Calculated properties

With HSE06, we obtain for Na2SrGeS4 (R3c) a computed band-gap energy of 3.85 eV. Measurements on it find a band gap of 3.8 eV (powder, optical absorption edge).
With HSE06 with spin-orbit coupling, we obtain for Ba2YInTe5 (Cmc21) (on the r2SCAN+rVV10 structure) a computed band-gap energy of 1.14 eV. In experiments on it, the band gap is 1.36 eV (powder, diffuse reflectance).